First-principles data

Task: estimate the HSE06@PBE result for a rock-salt MgO(110) slab (6.0 Å film).
Answer: calculated VBM–CBM gap 3.60 eV
As measured, bulk MgO (Fm-3m) has a band gap of 7.8 eV.

Q: What does GGA-PBE give for cubic Be4Se3S (space group P-43m, #215)?
A: The static dielectric constant ε0 is 7.7.

Q: What does HSE06@PBE give for a monoclinic Sn2GeSeTe2(010) slab (space group P2_1/m, #11) (8.7 Å film)?
A: The ionization potential is 4.81 eV.

Task: estimate the HSE06@PBE result for B1 YN.
Answer: calculated VBM–CBM gap 1.28 eV
Experimentally, YN (Fm-3m) has a band gap of 1.5 eV.

Q: What does GGA-PBEsol give for monoclinic Hf2ZrN2 (space group P2/m, #10)?
A: The a-axis length is 5.556 Å, the cell parameter along the b axis is 3.208 Å, the unit-cell parameter c is 7.973 Å, the mass density is 11.44 g cm⁻³, the mean distance to the closest neighbouring atom is 2.256 Å and the β angle of the conventional unit cell is 103.4 deg.

Task: estimate the GGA-PBE result for a neutral V(Sb) center in rhombohedral Li2NbSbO6 (space group R-3, #148) (40-atom cell) (remark: doubtful: the moment doesn't fit the electron count, so bands are partly filled on this k-mesh).
Answer: total spin moment per cell 3.975 μ_B and max. atomic spin moment ms 0.849 μ_B

Q: What does GFN1-xTB (tight binding) give for a neutral V(Mo) center (site 1 of 2) in hexagonal TiMo3S8 (space group P-6m2, #187) (36-atom cell)?
A: The electronic density of states near the Fermi level (within about 0.4 eV) is 0.397 states/eV per atom.

Task: estimate the DFT-LDA result for a sheet of orthorhombic Sb2Se3 (space group Pnma, #62) (2 layers).
Answer: CBM depth below vacuum 4.45 eV
When Sb2Se3 (Pnma) is measured, the electron affinity is 4.15 eV.